compound, space group, case, experiment, functional, result
orthorhombic perovskite calcium titanium oxide, -, -, "volume = 11.17 Å³/atom (298 K, diffraction)", r2SCAN+U, volume per atom 11.2 Å3/atom
MnLiSi2O6, No. 15, element: Li, -, r2SCAN+U, avg. E_bind of Li in the lattice 4.04 eV per atom; average voltage for complete lithium deintercalation 4.04 V; ΔV/V0 on Li insertion (V0 = volume of the Li-free host) 5.7 %; decomposition energy after full lithium extraction (negative if stable) 91 meV per atom; average voltage for full Li extraction 4.04 V